Formula, Symmetry, Case, Method, Remark, Result, experimental value
Mo2WSe2Te4, "P-6m2, No. 187", "neutral H interstitial, 36-atom simulation cell, with respect to the elemental phases", r2SCAN+rVV10, -, E_form 0.65 eV, -
CGe3, "Pmmn, No. 59", -, MACE-MPA-0 (machine-learned potential), doubtful: it relaxed to a cell whose proportions differ from the given one's by over 8%, ΔHf 0.39 eV/atom, -
La2Sc4Ge3O2, I4/mmm, "Se substituting for O, 1 in 6", r2SCAN, -, lattice parameter a 4.421 Å; c-axis length 23.63 Å; mean distance between the dopant and its 4 nearest neighbours 2.445 Å; relative change in volume per atom 3.765 %, -
indium niobate, "P2/c, No. 13", -, SevenNet-0 (machine-learned potential), -, bulk elastic modulus 153 GPa, "bulk modulus = 179 GPa (powder, synchrotron X-ray diffraction under pressure)"